Calculated properties

Task: estimate the HSE06 result for zinc-blende ZnS [F-43m].
Answer: lattice constant a 5.427 Å
When ZnS (F-43m) is measured, a = 5.41 Å (quoted from Landolt-Börnstein).

Task: estimate the PBEsol result for B2 ErAu.
Answer: formation energy -0.90 eV/atom

Q: What does PBEsol, at 300 K with vibrations, on the crystal relaxed again in that give for bcc Na?
A: The volume is 38.3 Å³/atom.
In the lab, Na (Im-3m) shows a volume of 37.98 Å³/atom (78 K, diffraction).

Q: What does r²SCAN give for Mn3Sn [#194]?
A: The volume is 16.6 Å³/atom.
Experiment gives it a volume of 15.77 Å³/atom (diffraction).

Task: estimate the r²SCAN+D4 result for CdI2-type CoBr2.
Answer: lattice constant a 3.729 Å and lattice constant c 6.138 Å
Experimentally, it has a = 3.69 Å.

Q: What does PBE give for CuFeSe2 [P-42m]?
A: The volume is 21.4 Å³/atom.
Measurements on CuFeSe2 (P-42c) find a volume of 21.12 Å³/atom (diffraction).

Task: estimate the vdW-DF2 result for Mg10Si3O14(OH)4 [#34].
Answer: bulk modulus 132 GPa
In the lab, Mg10Si3O14(OH)4 (superhydrous phase B, Pnnm) shows a bulk modulus of 132.2 GPa (300 K, Birch-Murnaghan fit, pressure derivative fixed at 5.8, in situ X-ray diffraction).

Task: estimate the HSE06+D3 result for B6P [R-3m].
Answer: volume 8.5 Å³/atom

Q: What does revPBE+D3 give for monoclinic Fe4Al13?
A: The magnetic moment is 0.00 μB/atom.

Q: What does HSEsol give for trigonal Te?
A: The volume is 33.5 Å³/atom.
Experimentally, it has a volume of 33.99 Å³/atom (diffraction).

Task: estimate the LAK result for ScSI [#59].
Answer: lattice constant a 3.971 Å, lattice constant b 5.101 Å and lattice constant c 9.237 Å

Task: estimate the HSE06+D3 result for D88 Zr5Si3.
Answer: Debye temperature 519 K
As measured, Zr5Si3 (P63/mcm) has a Debye temperature of 434 K (calorimetric, low-temperature specific heat).

Q: What does HSE06 give for RbPSe6 [#29]?
A: The calculated band gap is 2.82 eV.

Q: What does r²SCAN+D3 give for RbSc(SeO3)2 [#186]?
A: The lattice constant a is 5.613 Å and the lattice constant c is 11.945 Å.
As measured, it has a = 5.593, c = 12.233 Å (298 K, diffraction).

Task: estimate the PBE+D3 result for Y2Fe14B [#136].
Answer: formation energy -0.10 eV/atom

Task: estimate the r²SCAN+D3 result for orthorhombic perovskite TbFeO3 (remark: in its own antiferromagnetic order; 4f moments left out).
Answer: magnetic moment 0.00 μB/atom